Simulation summary

Formula & Space group & Case & Functional & Result & experiment \\
\hline
wurtzite InP & P63mc & - & DFT (PBE) & volume 26 Å³/atom & InP (F-43m): volume = 25.27 Å³/atom (diffraction) \\
H2TeO4 & P212121 & -0.75% biaxial strain in the (001) plane & r2SCAN+D3(BJ) & mean electron mass 0.56 m_e & - \\
MgBe$_2$P$_2$ & P$\bar{3}$m1 & - & DFT-LDA & volume 14 Å³/atom & - \\
wurtzite AlSb & P63mc & +0.75% biaxial strain in the (0001) plane & MACE-MPA-0+D3(BJ) (machine-learned potential) & energy relative to the unstrained cell 1.142 meV/atom; mean in-plane stress, positive in tension 0.835 GPa & - \\
D019 Fe$_3$Sn & - & - & DFT (PBE) & lattice constant a 5.463 Å; lattice constant c 4.311 Å; density 8.531 g/cm³; mean distance to the nearest neighbour 2.536 Å; shortest distance from Sn to its first shell of neighbours 2.736 Å; longest distance from Sn to its first shell of neighbours 2.763 Å & a = 5.46 Å (Ni3Sn type, high-temperature phase) \\
MgZnSe2 & P-4m2 & +1% biaxial strain in the (100) plane, other dimensions held & DFT (PBEsol) & mean electron mass 0.13 m_e & - \\
SrZnSe$_2$ & P3m1 & at 0.5 gigapascals & PET-OMAD-S (machine-learned potential) & volume 30 Å³/atom & - \\
Y$_2$AlAs$_3$ & P$\bar{6}$m2 & - & DFT (PBEsol) & lattice constant a 3.924 Å; lattice constant c 10.10 Å; density 5.294 g/cm³; mean distance to the nearest neighbour 2.799 Å & - \\
Sn2GeSi2 & R3m & - & MACE-MPA-0 (machine-learned potential) & energy of formation 0.1 eV/atom & - \\
ordered Ga$_{0.375}$Al$_{0.625}$As & P3m1 & -1.2% (11$\bar{2}$0) biaxial strain & DFT (PBE) & volume 23 Å³/atom & - \\
Sc$_5$In$_2$N$_7$ & C2/m & ε$_{biax}$ = -2.25% in the (001) plane, all other strains zero & DFT (PBEsol) & computed band gap 0.7 eV & - \\
SnSi3C4 & P-43m & - & DFT (PBEsol) & lowest optical phonon at the zone centre (negative if imaginary) 216.8 cm⁻¹; mean electronic relative permittivity 8.027; long-wavelength refractive index (mean over directions) 2.833; birefringence (extraordinary less ordinary index) 0.000 & - \\